Calculated properties

## rhombohedral Sb2Se2S (space group R-3m)
r²SCAN+rVV10 results
formation energy per atom: -0.28 eV/atom

## hexagonal Mg10Zn3Ga3 (space group P-62m)
r2SCAN meta-GGA results
density: 3.44 g/cm3
signed distance to the hull of all other phases (positive above): 42 meV per atom
cohesive energy Ec: 1.97 eV/atom
D(EF): 0.34 per eV per atom

## TbNiGe (space group Pnma), (101) surface, no spin
r2SCAN meta-GGA results
vacuum work function: 2.96 eV

## tetragonal Ga2GeS (space group I-42d)
HSE06+D3 results
V/N: 21.4 Å^3/atom

## Ti3P-type Ta3Si (101)
r2SCAN meta-GGA results
vacuum work function: 4.30 eV

## monoclinic CrTi2F9 (space group Cm)
r²SCAN+U results
formation energy per atom: -3.46 eV/atom

## TiAl3-type Pd3Tl (space group I4/mmm), (111) surface
r2SCAN meta-GGA results
surface energy: 1.31 J/m²

## trigonal IrPt2 (space group P-3m1)
r2SCAN meta-GGA results
V/N: 14.9 Å^3/atom

## SrAg2SiS4 (space group I222)
HSE06 with spin-orbit coupling where it matters, averaged at 300 K, over all directions results
average hole effective mass (HSE06): 0.42 m0

## orthorhombic Ti2Rh5Ga (space group Pbam), neutral rhodium vacancy (V_Rh)
r2SCAN meta-GGA results
total magnetic moment difference (cell with one vacancy minus perfect cell): 0.00 Bohr magnetons

## orthorhombic CdZn3O4 (space group Pmn2_1)
HSE06 hybrid DFT results
theoretical bandgap: 1.99 eV
experiment: CdZn3O4 (alloy, P63mc): band gap = 2.46 eV (film, near-band-edge luminescence)

## rhombohedral ThB2C (0001) (space group R-3m)
r2SCAN meta-GGA results
surface energy: 2.01 J/m²

## orthorhombic TaW3B4 (space group Pmm2)
r2SCAN meta-GGA results
G: 211 GPa
Young's modulus of elasticity: 525 GPa

## monoclinic Sr2CoCrO6 (space group Cm)
r²SCAN+U results
V/N: 11.5 Å^3/atom

## HfTiN2 (space group P4/mmm)
r²SCAN+rVV10 results
formation energy per atom: -1.99 eV/atom

## monoclinic Cd16Be7MoO24 (011) (space group Pm)
r2SCAN meta-GGA results
surface energy: 0.81 J/m²

## orthorhombic NaV3O7 (space group Pnma)
r²SCAN+U results
largest atom-resolved magnetic moment: 0.67 Bohr magnetons
magnetic polarization J: 0.00 T
energy of the lowest non-ferromagnetic order relative to the ferromagnetic state: -8 meV per magnetic atom

## monoclinic K3GaO3 (space group C2/m)
an optimally tuned hybrid (PBE-based, with a spin-orbit correction) results
theoretical Eg,dir − Eg,fund (OT hybrid functional): 0.00 eV

## hexagonal Mo2SeS3 (space group P-6m2)
HSE06 hybrid DFT results
theoretical direct band gap: 1.25 eV
bandgap calculated with spin–orbit coupling (SOC): 1.12 eV
experiment: Mo2SeS3 (alloy, P63/mmc): optical gap = 1.79 eV (1 layer, photoluminescence)

## Ti3Ta2B6 (space group Cmmm), (131) surface
r2SCAN meta-GGA results
surface energy: 3.22 J/m²

## cubic La3Ga5O12 (space group Ia-3d)
HSE06 hybrid DFT results
theoretical direct band gap: 4.77 eV

## CaB4O7 (space group Pmn21)
r2SCAN meta-GGA results
compression modulus: 144 GPa

## Y4AgS2 (space group Cmcm)
r2SCAN meta-GGA results
magnetic moment per atom: 0.00 μ_B/atom

## monoclinic Zr15VSi16 (space group Cm)
r2SCAN meta-GGA results
formation energy per atom: -0.92 eV/atom

## PrNi2Ge2 (space group I4/mmm), (001) surface, no spin
r2SCAN meta-GGA results
surface energy: 1.40 J/m²

## cubic TaMnCo4 (space group F-43m)
r2SCAN meta-GGA results
theoretical bandgap: 0.00 eV

## Zr3CN2 (space group P-3m1)
r2SCAN meta-GGA results
compression modulus: 250 GPa

## Cd5ZnO6 (space group C2/m), interstitial Ga
a hydrogen-like model (on r²SCAN's band mass) results
remark: a hydrogen-like estimate
EC − ED: 0.00 eV
deepest defect level measured from the nearest band edge: 0.04 eV

## Pd20Te7 (space group R-3), (0001) surface
r2SCAN meta-GGA results
surface energy: 0.85 J/m²

## tetragonal Ta5GeB2 (001) (space group I4/mcm)
r2SCAN meta-GGA results
surface energy: 2.66 J/m²

## tetragonal Y4ZrN5 (310) (space group I4/m)
r2SCAN meta-GGA results
vacuum work function: 1.83 eV

## tetragonal Sr2NiTaO6 (space group I4/m)
r2SCAN meta-GGA results
G: 69 GPa
Young's modulus of elasticity: 182 GPa